DFT results

BaCrSb₂ [No. 139] (-0.75% uniaxial strain along [001]) was studied in SevenNet-0 (machine-learned potential), where its atomic volume equals 30 Å³/atom.

PbSiN₂ [No. 156] (+1% biaxial strain in the (0001) plane) was studied in PBE+D3(BJ), where its atomic volume equals 15 Å³/atom.

Within PET-OMat-S+D3(BJ) (machine-learned potential), Ga₄Te₃S [No. 156] (-2% biaxial strain in the (0001) plane) is found to have an atomic volume of 27 Å³/atom.

Within PBE, Cu2HgSiTe4 [I-4] is found to have an atomic volume of 29 Å³/atom.

trigonal trimagnesium diarsenide was studied in PET-MAD-S 1.6 (machine-learned potential), where its atomic volume equals 21 Å³/atom. Experiment gives Mg3As2 (Pn-3m) a volume of 22.70 Å³/atom (diffraction).

In₂BAs₃ [No. 156] was studied in PBEsol, where its atomic volume equals 23 Å³/atom.

In₂GaSb₃ [No. 44] was studied in PET-OMat-S (machine-learned potential), where its atomic volume equals 34 Å³/atom.

Within SevenNet-0 (machine-learned potential), KAlHf2O6 [Amm2] is found to have an atomic volume of 14 Å³/atom.

Al₄P₂AsSb [No. 25] (+1.5% uniaxial strain along [100]) was studied in PET-MAD-S 1.6 (machine-learned potential), where its atomic volume equals 23 Å³/atom.

cubic scandium dodecaboride (-0.75% biaxial strain in the (110) plane) was studied in PET-MAD-S 1.6 (machine-learned potential), where its atomic volume equals 8 Å³/atom. In experiments on unstrained ScB12 (Fm-3m), the volume is 7.80 Å³/atom (diffraction).

Bi2Te3 [R-3m] (+0.75% biaxial strain in the (0001) plane) was studied in PET-OMat-S+D3(BJ) (machine-learned potential), where its atomic volume equals 34 Å³/atom. In experiments on unstrained Bi2Te3 (R-3m), the volume is 33.95 Å³/atom (diffraction).

Within PBEsol, Sr₂HfPbO₆ [No. 225] is found to have an atomic volume of 14 Å³/atom.